- tetragonal Hf1 N5 Ti4 (#87), -2.4% uniaxial strain along [100]: PBE density of states within about 0.2 eV of the Fermi level 0.420 states/eV per atom, energy relative to the unstrained cell 9.322 meV/atom, uniaxial stress, positive in tension -12.62 GPa
- rhombohedral Co8 Nb1 Ti3 (#160): SevenNet-l3i5 (machine-learned potential) bulk modulus 184 GPa
- hcp Nb (#194): r2SCAN volume 18.5 Å³/atom [experimental value: Nb (Im-3m): volume 17.98 Å³/atom (diffraction)]
- PbGeSi14 (P-4m2): GFN1-xTB (tight binding) computed band gap 0.00 eV
- orthorhombic Ag1 Cd1 Cu1 (#74): PBEsol density of states within about 0.2 eV of the Fermi level 0.344 states/eV per atom
- rhombohedral B2 N1 Sb1 (#160): MACE-MPA-0 (machine-learned potential) (remark: doubtful: it relaxed to a cell whose proportions differ from the given one's by over 8%) volume 11.2 Å³/atom
- trigonal Mo1 S2 Se2 Sn1 (#156), -0.8% biaxial strain in the (0001) plane: PBE+D3(BJ) (remark: doubtful) lattice constant c 12.25 Å, strain normal to the (0001) plane 0.568 %
- cubic Pb3 Se4 Sn1 (#221): MACE-MPA-0 (machine-learned potential) volume 29.6 Å³/atom
- cubic Br2 Ti1 (#225): revPBE magnetic moment 0.67 μB/atom
- tetragonal C2 Si1 Ta2 V1 (#107): MACE-MPA-0 (machine-learned potential) volume 13.1 Å³/atom
- SnSi3O8 (P3m1): PBE (remark: doubtful: it includes the strain energy of another functional's geometry) formation energy -2.32 eV/atom
- CaYAl8 (Cmmm): PBE formation energy -0.21 eV/atom
- monoclinic Mo2 S5 Te3 W2 (#8), -1.5% biaxial strain in the (010) plane: PBE+D3(BJ) longest distance from Mo to its first shell of neighbours 2.732 Å, strain normal to the (010) plane 0.412 %
- rock-salt InN, on the lattice of ScN: PET-OMAD-S (machine-learned potential) longitudinal speed of sound in a polycrystal 7.056 km/s, transverse speed of sound in a polycrystal 3.739 km/s, elastic Debye temperature 557.1 K [experimental value: unstrained InN (P63mc): Debye temperature 660 K (calorimetric, fit over narrow temperature range, heat capacity Debye fit)]
- zinc-blende BeS (#216), +1.5% uniaxial strain along [001]: WC computed band gap 2.90 eV [experimental value: unstrained BeS (F-43m): band gap 5.5 eV]
- tetragonal Al2 La3 O9 Ru1 (#123): PBE density of states within about 0.4 eV of the Fermi level 0.193 states/eV per atom
- ZnS (P63/mmc): LDA volume 15.5 Å³/atom [experimental value: ZnS (10-layer polytype, P63mc): volume 19.76 Å³/atom (diffraction)]
- cubic Hg2 O7 Pt2 (#227), on the lattice of Ru2Hg2O7: PBE mean distance to the nearest neighbour 2.053 Å, mean distance from the Pt site to its 6 nearest neighbours 1.988 Å
- rhombohedral Na1 S2 Y1 (#166): PBE electron effective mass 0.57 m_e
- rhombohedral Al1 N4 Y3 (#166): PBEsol shear modulus (Hill average) 100.2 GPa, Young's modulus (Hill average) 253.9 GPa, elastic constant C11 314.7 GPa, elastic constant C12 131.4 GPa, elastic constant C13 95.04 GPa
- trigonal N2 Si1 Zn1 (#156), +2.4% biaxial strain in the (0001) plane: PBE+D3(BJ) lowest optical phonon at the zone centre (negative if imaginary) 162.3 cm⁻¹
- tetragonal Ba2 O6 Sn1 Zr1 (#123): MACE-MPA-0 (machine-learned potential) lowest optical phonon at the zone centre (negative if imaginary) 72.82 cm⁻¹
- tetragonal Ni1 O10 Sr4 V2 (#139): PBE+U magnetic moment 0.12 μB/atom
- In6P3As2Sb (P3m1): PBEsol volume 27.8 Å³/atom